Calculated properties

[r2SCAN+U] triclinic NiGe₂O₅ (space group P1̄, #2): volume = 10.5 Å³ per atom
[r2SCAN+U] WBO4 (space group I41/amd): volume = 8.9 Å³ per atom
[r2SCAN+U] layered MnLi₂O₃ (space group C2/m, #12): volume = 8.2 Å³ per atom [expt.: volume = 8.24 Å³/atom (diffraction)]
[r2SCAN meta-GGA] cubic Al₄Ni₃Fe (space group Im3̄m, #229): volume = 11.8 Å³ per atom